{"formula": "Ru7Al intermetallic", "sg": "Fm-3m", "xc": "optB88-vdW", "formation energy per atom [eV atom⁻¹]": 0.02}
{"formula": "KYIn2I3Cl3", "sg": "P1", "xc": "r2SCAN meta-GGA", "average volume per atom [Å^3/atom]": 38.8}
{"formula": "NbWCN", "sg": "I41md", "xc": "PET-OMat-S (machine-learned potential)", "average volume per atom [Å^3/atom]": 11.0}
{"formula": "calcium tin antimonide (CaSn2Sb)", "sg": "P4/mmm", "case": "under biaxial strain of -4.5% in the (001) plane", "xc": "HSE06 hybrid DFT", "remark": "without LO-TO splitting", "highest Γ-point phonon frequency [1/cm]": 216}
{"formula": "NbCoGa2", "sg": "P4/mmm", "case": "-2% uniaxial strain along [100]", "xc": "r2SCAN meta-GGA", "net magnetic moment μ [μB per atom]": 0.15}
{"formula": "RbNbO3", "sg": "P4mm", "case": "on the lattice of KNbO3", "xc": "DFT (PBEsol)", "remark": "without LO-TO splitting", "highest Γ-point phonon frequency [1/cm]": 575}
{"formula": "titanium sulfide (Ti2S)", "sg": "P63/mmc", "case": "in the Ti2Se lattice", "xc": "optB86b-vdW", "calculated bandgap [eV]": 0.00, "measured": "unstrained Ti2S (Pnnm): band gap = 0 eV (metallic, no gap)"}
{"formula": "HfNb2O7", "sg": "Pa-3", "case": "at 2 GPa", "xc": "HSE06 hybrid DFT", "calculated bandgap [eV]": 5.38}
{"formula": "gold iridium oxide (AuIrO2)", "sg": "P63/mmc", "xc": "MACE-MPA-0 (machine-learned potential)", "remark": "without LO-TO splitting", "highest Γ-point phonon frequency [1/cm]": 481}
{"formula": "scandium gallium oxide (Sc3GaO)", "sg": "Pm-3m", "xc": "r2SCAN meta-GGA", "electron-phonon coupling strength λ": 0.370, "mean free path of electrons at 300 K [nm]": 4.630}
{"formula": "ZnGe2", "sg": "Fm-3m", "xc": "DFT (PBEsol)", "lowest Γ-point phonon frequency excluding acoustic modes (imaginary reported as negative) [1/cm]": 76.94}
{"formula": "PbAlBHfSe6", "sg": "R3", "xc": "r2SCAN meta-GGA", "mass per unit volume [g/cm3]": 5.721, "nearest-neighbor distance averaged over all atoms [angstrom]": 2.314, "unit-cell edge length a [angstrom]": 6.534, "cell parameter along the c axis [angstrom]": 21.13, "average bond length from B to its 3 closest atoms [angstrom]": 1.983, "average bond length from Al to its 3 closest atoms [angstrom]": 2.457}
{"formula": "NbVW intermetallic", "sg": "P-3m1", "case": "+1.8% shear deformation between [0001] and [1-100]", "xc": "r2SCAN meta-GGA", "average DOS within approximately ±0.2 eV of the Fermi level [states/eV per atom]": 1.102, "strain-induced change in total energy [meV/atom]": 0.764, "tangential stress [GPa]": 0.941}
{"formula": "gallium aluminum nitride (Ga2Al3N5)", "sg": "R3m", "case": "under biaxial strain of -2.4% in the (0001) plane", "xc": "PET-OMAD-S (machine-learned potential)", "strain-induced change in total energy [meV/atom]": 18.02, "mean in-plane normal stress in the tension-positive convention [GPa]": -11.54}
{"formula": "Ga5P2As3", "sg": "R3m", "case": "in the In5P2As3 lattice", "xc": "PBE0+SOC", "calculated bandgap [eV]": 0.31, "measured": "unstrained GaAs0.6P0.4 (alloy, F-43m): band gap = 1.91 eV (300 K)"}
{"formula": "barium gadolinium tantalum oxide (Ba2GdTaO6)", "sg": "Fm-3m", "xc": "r2SCAN meta-GGA", "average volume per atom [Å^3/atom]": 15.5}
{"formula": "SrLa2S2F4", "sg": "I4/mmm", "xc": "optPBE-vdW", "remark": "without LO-TO splitting", "highest Γ-point phonon frequency [1/cm]": 370}
{"formula": "RuPd intermetallic", "sg": "P4/nmm", "xc": "DFT (PBEsol)", "average volume per atom [Å^3/atom]": 14.0}
{"formula": "Ti3Pt", "sg": "Pm-3n", "case": "+3% shear strain between [001] and [110]", "xc": "HSE06 hybrid DFT", "remark": "without LO-TO splitting", "highest Γ-point phonon frequency [1/cm]": 310}
{"formula": "iron chromium sulfide (FeCr2S4)", "sg": "C2/m", "case": "pressure: 6 GPa", "xc": "HSE03", "average volume per atom [Å^3/atom]": 12.8, "measured": "FeCr2S4 (Fd-3m) at ambient pressure: volume = 17.83 Å³/atom (diffraction)"}
{"formula": "Cd4ZnSTe4", "sg": "R3m", "case": "under biaxial strain of -1% in the (11-20) plane", "xc": "Stillinger-Weber (force field)", "remark": "without LO-TO splitting", "highest Γ-point phonon frequency [1/cm]": 341}
{"formula": "Ta3NbAs4Se4", "sg": "Pm", "xc": "DFT-LDA", "average DOS within approximately ±0.4 eV of the Fermi level [states/eV per atom]": 0.542}
{"formula": "ZrNbW", "sg": "Imma", "xc": "BEEF-vdW", "average DOS within approximately ±0.4 eV of the Fermi level [states/eV per atom]": 1.145}
{"formula": "Ti4MgCd intermetallic", "sg": "Cmmm", "xc": "MS-B86bl", "remark": "doubtful: the average over energy may be far from the value at the Fermi level itself, and can even change the other way", "average DOS within approximately ±0.4 eV of the Fermi level [states/eV per atom]": 0.718}
{"formula": "lanthanum nickel aluminum germanide (LaNiAl4Ge2)", "sg": "R-3m", "xc": "r2SCAN meta-GGA", "average volume per atom [Å^3/atom]": 19.5}
{"formula": "Ni4AuIn3 intermetallic", "sg": "P4/mmm", "xc": "r2SCAN+rVV10", "average volume per atom [Å^3/atom]": 14.5}
{"formula": "BaSr2NiSi2O8", "sg": "P-3m1", "xc": "PBEsol+U+SOC", "remark": "doubtful", "directionally averaged hole effective mass (harmonic mean) [m0]": 2.219}
{"formula": "MgZn4Te3Se2", "sg": "P1", "xc": "MACE-MPA-0 (machine-learned potential)", "bulk modulus K [GPa]": 46}
{"formula": "PtSnSeS2", "sg": "C2/m", "xc": "r2SCAN+rVV10", "directionally averaged hole effective mass (harmonic mean) [m0]": 0.882}
{"formula": "Sr2TlInBr5Cl", "sg": "P1", "xc": "DFT (PBEsol)", "orientationally averaged electronic relative permittivity εr,∞": 3.578, "directionally averaged long-wavelength refractive index": 1.892}
{"formula": "K2NaLiS2", "sg": "P-4m2", "xc": "r2SCAN meta-GGA", "electron band mass [m0]": 0.34}
{"formula": "KHTe", "sg": "P21/m", "xc": "DFT (PBEsol)", "directionally averaged hole effective mass (harmonic mean) [m0]": 0.595}